Calculations on hexagonal YPtAs (P6_3/mmc, hexagonal) with r²SCAN yield an electronic DOS in a window of about ±0.4 eV centered on the Fermi energy of 0.242 states/eV per atom.
With r²SCAN, we obtain for monoclinic Cu10Sn5Te13I2 (Cm, monoclinic) (middle dopant–dopant configuration) (remark: doubtful: the average over energy may be far from the value at the Fermi level itself, and can even change the other way) an electronic DOS in a window of about ±0.4 eV centered on the Fermi energy of 0.168 states/eV per atom.
With vdW-DF-cx, we obtain for Sb substituting for Te in Ti3S5Te (P3m1) (1 in 4) an electronic DOS in a window of about ±0.4 eV centered on the Fermi energy of 0.406 states/eV per atom.
Calculations on trigonal Y3NiSn5 (P31m, trigonal) with v2-sregTM yield an electronic DOS in a window of about ±0.4 eV centered on the Fermi energy of 0.601 states/eV per atom.
Calculations on orthorhombic Ra2PdO3 (Immm, orthorhombic) with PBEsol yield an electronic DOS in a window of about ±0.4 eV centered on the Fermi energy of 0.212 states/eV per atom.
Calculations on a neutral missing Ag atom in tetragonal CaAg2Zn2 (I4/mmm, tetragonal) (25-atom supercell) with HSE06 yield an electronic DOS in a window of about ±0.4 eV centered on the Fermi energy of 0.382 states/eV per atom.
With rVV10, we obtain for trigonal Hf2Ti2S5Se3 (P3m1, trigonal) an electronic DOS in a window of about ±0.4 eV centered on the Fermi energy of 0.277 states/eV per atom.
With HSE06, we obtain for a Rh-for-Si substitution in hexagonal Nb5Si3 (on 1 of 12 sublattice sites) an electronic DOS in a window of about ±0.4 eV centered on the Fermi energy of 0.481 states/eV per atom.
Calculations on a neutral native In interstitial in rhombohedral YIn3Te4 (R-3m, rhombohedral) (32-atom supercell) with r²SCAN yield an electronic DOS in a window of about ±0.4 eV centered on the Fermi energy of 0.301 states/eV per atom.
With HSEsol, we obtain for tetragonal Ta4Pt2CoNiCu4Al4 (I-42m, tetragonal) an electronic DOS in a window of about ±0.4 eV centered on the Fermi energy of 0.276 states/eV per atom and a mixing energy relative to Ta2PtNiCu2Al2 and Ta2PtCoCu2Al2 in the P-4m2 structure of -0.404 meV atom⁻¹.
Calculations on a 2D sheet of TaSnSSe3 with WC yield an electronic DOS in a window of about ±0.4 eV centered on the Fermi energy of 0.332 states/eV per atom.
Calculations on tetragonal ZrFe2 (I4_1/amd, tetragonal) (-1.5% biaxial strain in the (001) plane) with PBEsol yield an electronic DOS in a window of about ±0.4 eV centered on the Fermi energy of 0.989 states/eV per atom, a DOS spin polarization near EF of -17.60 % and a maximum site-projected spin moment of 1.676 Bohr magnetons. Experimentally, ZrFe2 (Fd-3m) has an ordered moment of 2.11 μB (for Fe, leaving out a diffuse negative magnetisation, at 4.2 K, by polarised neutron diffraction, on a single crystal).
Calculations on cubic Y3InN (Pm-3m, cubic) with vdW-DF3-opt2 yield an electronic DOS in a window of about ±0.4 eV centered on the Fermi energy of 0.408 states/eV per atom.
Calculations on a Si-for-Nb substitution (next to 5 Au and 9 Nb) in tetragonal Nb3Au2 (I4/mmm, tetragonal) (16.7% Si substitution) with SCAN yield an electronic DOS in a window of about ±0.4 eV centered on the Fermi energy of 0.678 states/eV per atom.
Calculations on a Sb-for-Bi substitution in trigonal PtBi2 (P-3m1, trigonal) (16.7% Sb substitution) with LDA yield an electronic DOS in a window of about ±0.4 eV centered on the Fermi energy of 0.550 states/eV per atom.
With r²SCAN, we obtain for a Mn-for-Cu substitution in double perovskite Sr2IrCuO6 (on 1 of 5 sublattice sites) (remark: not the ground state) an electronic DOS in a window of about ±0.4 eV centered on the Fermi energy of 0.194 states/eV per atom, a DOS spin polarization near EF of -53.81 %, a net spin magnetization integrated over the cell of 21.5 Bohr magnetons and a maximum site-projected spin moment of 3.209 Bohr magnetons.
Calculations on a Sn-for-Ga substitution (site 1 of 3) in rhombohedral FeGa (R-3m, rhombohedral) (on 1 of 13 sublattice sites) with SOGGA yield an electronic DOS in a window of about ±0.4 eV centered on the Fermi energy of 0.765 states/eV per atom, a DOS spin polarization near EF of -40.96 %, a net spin magnetization integrated over the cell of 23.94 Bohr magnetons and a maximum site-projected spin moment of 2.135 Bohr magnetons.
With vdW-DF2, we obtain for cubic TbAgCu4 (F-43m, cubic) an electronic DOS in a window of about ±0.4 eV centered on the Fermi energy of 1.107 states/eV per atom, a DOS spin polarization near EF of -59.34 % and a maximum site-projected spin moment of 5.685 Bohr magnetons.
Calculations on rhombohedral Fe2Co5Pt (R3m, rhombohedral) with BEEF-vdW yield an electronic DOS in a window of about ±0.4 eV centered on the Fermi energy of 1.081 states/eV per atom, a DOS spin polarization near EF of -63.04 % and a maximum site-projected spin moment of 2.544 Bohr magnetons.
Calculations on La2Sc4Ge3O2 (I4/mmm) with r²SCAN yield an electronic DOS in a window of about ±0.4 eV centered on the Fermi energy of 0.560 states/eV per atom.
Calculations on Mn substituting for Fe (site 2 of 2) in 6H-BaFeO3 (P63/mmc) (1 in 6) with HSE06 yield an electronic DOS in a window of about ±0.4 eV centered on the Fermi energy of 0.099 states/eV per atom, a DOS spin polarization near EF of 93.73 %, a net spin magnetization integrated over the cell of 23 Bohr magnetons and a maximum site-projected spin moment of 4.074 Bohr magnetons.
Calculations on a neutral missing Cr atom in rhombohedral Ta2CrFe3 (R-3m, rhombohedral) (24-atom supercell) with rMS-RPBEl yield an electronic DOS in a window of about ±0.4 eV centered on the Fermi energy of 0.988 states/eV per atom, a DOS spin polarization near EF of 9.44 %, a net spin magnetization integrated over the cell of 22.08 Bohr magnetons and a maximum site-projected spin moment of 1.973 Bohr magnetons.
With HISS, we obtain for a neutral Sc vacancy (next to 2 P, 1 S and 3 Sb) in Sc4Sb2PS (P2/m) (32-atom cell) an electronic DOS in a window of about ±0.4 eV centered on the Fermi energy of 0.194 states/eV per atom.
With r²SCAN, we obtain for a neutral missing Pt atom in tetragonal Mo2CrPtN (P4/mmm, tetragonal) (30-atom supercell) (remark: doubtful) an electronic DOS in a window of about ±0.4 eV centered on the Fermi energy of 0.635 states/eV per atom, a DOS spin polarization near EF of -2.76 %, a net spin magnetization integrated over the cell of 9.508 Bohr magnetons and a maximum site-projected spin moment of 2.409 Bohr magnetons.
Calculations on a Sc-for-Ti substitution in 1T-TiSe2 (P-3m1, trigonal) (on 1 of 9 sublattice sites) with r2SCAN+rVV10 yield an electronic DOS in a window of about ±0.4 eV centered on the Fermi energy of 0.191 states/eV per atom.
With optPBE-vdW, we obtain for Fe substituting for Cr in CrPd3Au2 (P2/m) (1 in 4) an electronic DOS in a window of about ±0.4 eV centered on the Fermi energy of 0.875 states/eV per atom, a DOS spin polarization near EF of -26.88 %, a net spin magnetization integrated over the cell of 0.408 Bohr magnetons and a maximum site-projected spin moment of 3.242 Bohr magnetons.
With PBEsol, we obtain for a P-for-C substitution (site 2 of 4) in triclinic Hf5Ti2C7 (P-1, triclinic) (on 1 of 14 sublattice sites) an electronic DOS in a window of about ±0.4 eV centered on the Fermi energy of 0.173 states/eV per atom.
Calculations on monoclinic Mn6Sn2CN (C2/m, monoclinic) with r²SCAN yield an electronic DOS in a window of about ±0.4 eV centered on the Fermi energy of 0.558 states/eV per atom, a DOS spin polarization near EF of -13.07 % and a maximum site-projected spin moment of 3.320 Bohr magnetons.
With r2SCAN+SOC, we obtain for a Ti-for-Zr substitution in monoclinic Hf3Zr2C2N3 (C2/m, monoclinic) (on 1 of 6 sublattice sites) an electronic DOS in a window of about ±0.4 eV centered on the Fermi energy of 0.226 states/eV per atom.
With r2SCAN+SOC, we obtain for a neutral missing Au atom in orthorhombic La2PtAuZn4 (Amm2, orthorhombic) (32-atom supercell) an electronic DOS in a window of about ±0.4 eV centered on the Fermi energy of 0.535 states/eV per atom.
With PBEsol, we obtain for a Sc-for-Nb substitution (4-fold site) in gamma-Nb4N3 (I4/mmm, tetragonal) (on 1 of 20 sublattice sites) an electronic DOS in a window of about ±0.4 eV centered on the Fermi energy of 0.429 states/eV per atom.
Calculations on tetragonal FeCoPd2P2 (P-4m2, tetragonal) with mBEEF yield an electronic DOS in a window of about ±0.4 eV centered on the Fermi energy of 0.527 states/eV per atom.